formula, symmetry, system, theory, remark, average volume per atom [Å³ per atom], experimental value
hexagonal VNi₃, "P6₃/mmc, #194", -, DFT (PBEsol), -, 10.8, VNi3 (I4/mmm): volume 11.14 Å³/atom (diffraction)
NaCl-type aluminum monophosphide, -, -, DFT (r2SCAN), -, 16.0, -
orthorhombic Si₂GeO₆, "C222, #21", -, MACE-MPA-0 (machine-learned potential), -, 14.8, -
C28H30O2S2, P-1, -, r2SCAN+D4, doubtful: the cell isn't fully relaxed, 9.4, "volume 9.95 Å³/atom (293 K, diffraction)"
cubic TiRhPdGa, "F4̄3m, #216", -, OFR2, -, 14.3, -
ZnAl4As4S, R3m, -, SG4, -, 22.1, -
Co3CuAl3, R3m, +1.5% uniaxial strain along [0001], DFT (PBEsol), doubtful, 12.4, -
hexagonal Zr₄C₂AsSe, "P6̄m2, #187", -, MACE-MPA-0 (machine-learned potential), -, 16.6, -
triclinic MgCd₂ZnSe₄, "P1, #1", -, DFT (r2SCAN), -, 26.6, -
triclinic C₄H₁₀N₄S₂, "P1̄, #2", at 4 GPa, r2SCAN+D3(BJ), -, 8.2, -
rhombohedral lanthanum yttriate, "R3̄, #148", -, DFT (r2SCAN), -, 16.0, -
monoclinic PbAuBiSe₃, "P2₁/m, #11", -, DFT (PBEsol), -, 26.7, -